Calculated properties

crystal; symmetry; theory; calculated bandgap [eV]; measured
ScGa4N5 (scandium gallium nitride); R3m; r²SCAN; 2.35; -
K5Au3Hf4O12 (potassium gold hafnium oxide); P-62m; HSE; 2.80; -
zircon-type YVO4; -; evGW0; 5.70; band gap 3.8 eV (zircon, single crystal, optical absorption and reflectance)
CsCl-type RuSi; Pm-3m; r²SCANh; 0.00; RuSi (P213): band gap 0.31 eV (activated resistivity)